First-principles data

monoclinic CoFe3Ni8 [P2/m, #10], biaxially strained by -1.5% in the (010) plane by r²SCAN -> net moment 1.35 μB/atom
trigonal GaInPSb [P3m1, #156], biaxially strained by -1% in the (0001) plane by PET-MAD-S 1.6 (machine-learned potential) -> volume 27.0 Å³/atom
tetragonal O3PbZr [P4mm, #99] by SevenNet-0 (machine-learned potential) -> lowest optical phonon at the zone centre (negative if imaginary) -50.49 cm⁻¹
orthorhombic Ge2N2O [Cmc21, #36] by DFT-LDA (remark: doubtful: it includes the strain energy of another functional's geometry) -> energy of formation -0.78 eV/atom
orthorhombic Mo2PdPt3 [Pmm2, #25], biaxially strained by +2% in the (001) plane by vdW-DF2 -> density of states within about 0.2 eV of the Fermi level 0.797 states/eV per atom, energy relative to the unstrained cell 15.77 meV/atom, mean in-plane stress, positive in tension 7.042 GPa
CuPt-ordered In0.5Al0.5P [R3m, #160], biaxially strained by -1.5% in the (0001) plane by DFT-LDA -> energy relative to the unstrained cell 5.339 meV/atom, mean in-plane stress, positive in tension -2.565 GPa
trigonal ordered W0.5Mo0.5N [P3m1, #156] by GGA-PBEsol -> density 12.91 g/cm³, mean distance to the nearest neighbour 2.162 Å, lattice constant a 2.835 Å, lattice constant c 22.74 Å
rhombohedral ordered AlAs0.5Sb0.5 [R3m, #160], biaxially strained by -0.5% in the (0001) plane by GGA-PBEsol -> lattice constant a 4.168 Å, lattice constant c 20.63 Å, density 4.024 g/cm³, mean distance to the nearest neighbour 2.514 Å, shortest distance from Al to its first shell of neighbours 2.465 Å, longest distance from Al to its first shell of neighbours 2.661 Å
InGaCuO4 [R3m], +1.5% uniaxial strain along [11-20] by r²SCAN+D4 -> density of states within about 0.2 eV of the Fermi level 0.121 states/eV per atom, spin polarisation near the Fermi level -92.97 %, largest spin moment on one atom 0.673 μB
BP [P-6m2], started as P-6m2 by PBE+D3(BJ) -> calculated smallest direct gap 0.735 eV; vs measured: BP (F-43m): smallest direct gap 4.25 eV (film, photo- and electroreflectance)
tetragonal LaO6RbZr2 [P4/mmm, #123] by GGA-PBE -> mean electron mass 0.60 m_e
monoclinic MnPTe3 [C2/m, #12] by vdW-DF -> density of states within about 0.2 eV of the Fermi level 0.376 states/eV per atom, largest spin moment on one atom 2.823 μB
cubic Ta [Im-3m, #229] by vdW-DF-cx -> volume 17.8 Å³/atom; vs measured: volume 18.06 Å³/atom (diffraction)
tetragonal ordered InP0.5As0.5 [P-4m2, #115], biaxially strained by +0.75% in the (001) plane by GGA-PBEsol -> volume 26.8 Å³/atom
BaF2 [Fm-3m], on the lattice of SrF2 by GGA-PBE -> lowest optical phonon at the zone centre (negative if imaginary) 273.2 cm⁻¹, mean electronic relative permittivity 2.543, long-wavelength refractive index (mean over directions) 1.595, birefringence (extraordinary less ordinary index) 0.000; vs measured: unstrained BaF2 (fluorite, Fm-3m): electronic permittivity 2.15 (298 K); unstrained BaF2 (phase not stated): refractive index 1.475 (wavelength not clearly stated)
rhombohedral ClCs3I3Rb [R-3m, #166] by MACE-MPA-0 (machine-learned potential) -> bulk modulus 11 GPa
CsLiTa2O6 [Pmm2] by GGA-PBE -> hole mass (harmonic mean over directions) 1.458 m_e
hexagonal ordered Mo0.5W0.5Te2 [P-6m2, #187] by GGA-PBE -> mean electron mass 0.46 m_e
rhombohedral Hf2NiPtSn2 [R3m, #160] by GGA-PBEsol -> mean electron mass 0.77 m_e
orthorhombic CrGePd [Pnma, #62] by GGA-PBE -> volume 15.5 Å³/atom
I2NbO, two-dimensional (2D) nanosheet by DFT-LDA (remark: doubtful) -> hole mass (harmonic mean over directions) 1.710 m_e
SnGe [Pmma], -1.6% uniaxial strain along [100] by GFN1-xTB (tight binding) -> energy relative to the unstrained cell 0.798 meV/atom, uniaxial stress, positive in tension -0.777 GPa
trigonal Al2CHf4O [P-3m1, #164] by GGA-PBEsol -> density 10.50 g/cm³, mean distance to the nearest neighbour 2.409 Å, lattice constant a 3.191 Å, lattice constant c 14.28 Å, mean distance from the Hf site to its 3 nearest neighbours 2.248 Å
CdMg3SSe3 [R3m] by PET-OMAD-S+D3(BJ) (machine-learned potential) -> volume 24.9 Å³/atom
HfWN2 [P-6m2], +1.2% biaxial strain in the (0001) plane by PW91 -> density of states within about 0.2 eV of the Fermi level 0.352 states/eV per atom, mean Fermi velocity 2.729 10⁵ m/s
trigonal BNS2Ti4 [P-3m1, #164] by PET-OMat-S (machine-learned potential) -> elastic constant C44 145.2 GPa
trigonal Hf5N6Nb [P-3m1, #164], biaxially strained by +0.5% in the (0001) plane by DFT-LDA -> density of states within about 0.4 eV of the Fermi level 0.306 states/eV per atom, energy relative to the unstrained cell 0.916 meV/atom, mean in-plane stress, positive in tension 2.439 GPa
hexagonal HgPbSe2 [P-6m2, #187] by rev-vdW-DF2 -> volume 36.1 Å³/atom
CuNiF4 [Cmmm], -1.5% uniaxial strain along [100] by GGA-PBE (remark: doubtful) -> calculated band gap 0.00 eV
HfZrCrN3 [P3m1] by GGA-PBE -> net moment 0.34 μB/atom
tetragonal ordered Zr0.5Ti0.5Se2 [I-4m2, #119], biaxially strained by +3% in the (001) plane by DFT-LDA (remark: doubtful) -> density of states within about 0.2 eV of the Fermi level 0.234 states/eV per atom
tetragonal PbSn4Te5 [I4/mmm, #139] by PET-OMAD-S (machine-learned potential) -> energy of formation -0.31 eV/atom